Simulation summary

| crystal | space group | method | result | experiment |
|---|---|---|---|---|
| half-Heusler ZrPdGe | - | a photovoltaic cell's simulation (drift-diffusion, with HSE06's gap and AMSET on r²SCAN's bands) | monochromatic cell efficiency η at 638 nm 13.17 %; PV cell fill factor under monochromatic laser light at 638 nm 69 %; zero-bias spectral responsivity (SR) at a laser wavelength of 638 nm 464 mA/W; open-circuit voltage (VOC) at a laser wavelength of 638 nm 0.41 V | - |
| O'3-NaNiO2 | C2/m | r²SCAN | volume per atom 9.8 Å³ per atom | volume 9.98 Å³/atom (diffraction) |